At the SevenNet-0 (machine-learned potential) level, LiEuTeF in P4/nmm shows an enthalpy of formation of -2.27 eV per atom.
At the OFR2 level, PtGe₂ in Fm-3m shows a volume per atom of 17.9 Å3/atom. Measurements on PtGe2 (Pnnm) find a volume of 17.39 Å³/atom (diffraction).
At the HSE06 hybrid DFT level, Nb₂Se₃ in P2₁/m shows an enthalpy of formation of -1.00 eV per atom.
At the DFT (PBEsol) level, Zn2SiGeP2Sb2 in P1 (3 + 3 superlattice) shows an enthalpy of formation of -0.09 eV per atom.
According to DFT (PBEsol), K₄Ge₄As₂SbP in Cm has an enthalpy of formation of -0.28 eV per atom.
According to r2SCAN meta-GGA, wurtzite GaAs in P63mc has a bulk modulus B of 72 GPa. Experiment gives GaAs (F-43m) a bulk modulus of 74.66 GPa (298 K, isothermal).
According to DFT (PBEsol), TiRu3Al2 in Cmmm has a volume per atom of 13.5 Å3/atom.
According to r2SCAN meta-GGA, WCrB₈ in Pmn2₁ (2 + 2 superlattice) has a density of states within about 0.4 eV of the Fermi energy of 0.112 states/eV per atom.
At the DFT-LDA level, B₂AsP in P-4m2 (2 + 2 superlattice) shows a volume per atom of 12.4 Å3/atom.
According to r2SCAN+D3(BJ), 1T-TiS₂ has a volume per atom of 19.0 Å3/atom. Experiment gives TiS2 (P-3m1) a volume of 19.14 Å³/atom (diffraction).
According to r2SCAN+D3(BJ)+SOC, PdTeSe in P-3m1 (4 + 4 superlattice) has a density of states within about 0.4 eV of the Fermi energy of 0.423 states/eV per atom.
At the DFT-LDA level, VIr3 in Pm-3m shows a density of states within about 0.4 eV of the Fermi energy of 0.690 states/eV per atom.
At the DSH level, LaYAl2O6 in P4/mmm (1 + 1 superlattice) shows a reflectivity at 589 nm of 10.44 %, an index of refraction n for 589 nm light of 1.955 and an extinction coefficient k at 589 nm of 0.000.
According to DFT (PBEsol), Nb₂CaSrO₆ in P4/mmm (2 + 2 superlattice) has an enthalpy of formation of -2.87 eV per atom.
At the r2SCAN meta-GGA level, Si₂SnGe in P-4m2 (3 + 3 superlattice) shows a bulk modulus B of 73 GPa.
At the r2SCAN meta-GGA level, HfRuGe in P-6m2 shows a volume per atom of 16.5 Å3/atom.
At the DFT (PBEsol) level, PtPdTe₂ in P-6m2 (2 + 2 superlattice) shows a density of states within about 0.4 eV of the Fermi energy of 0.528 states/eV per atom.
At the r2SCAN meta-GGA level, MnW₂Ti in P4/nmm shows a density of states within about 0.4 eV of the Fermi energy of 0.548 states/eV per atom.
At the r2SCAN+SOC level, Cr3Si-type Mo₃Si shows an enthalpy of formation of -0.33 eV per atom. Experiment gives it a formation enthalpy of -0.293 eV/atom.
At the r2SCAN meta-GGA level, HgSnSe in Cmme shows an enthalpy of formation of -0.26 eV per atom.
At the r2SCAN meta-GGA level, PbSnAuSr in Amm2 (1 + 1 superlattice) shows an average distance between Pb and its 3 nearest neighbours of 2.862 Å.
At the WC level, LuGdO₃ in P3m1 (1 + 1 superlattice) shows a total magnetic moment per atom of 1.40 μB/atom.
At the DFT-LDA level, Ti2In2N in R-3m (remark: doubtful: it includes the strain energy of another functional's geometry) shows an enthalpy of formation of -1.14 eV per atom.
At the HSE06 hybrid DFT level, ZnAg₄Sr₂Ge₃ in P-4m2 shows an enthalpy of formation of -0.25 eV per atom.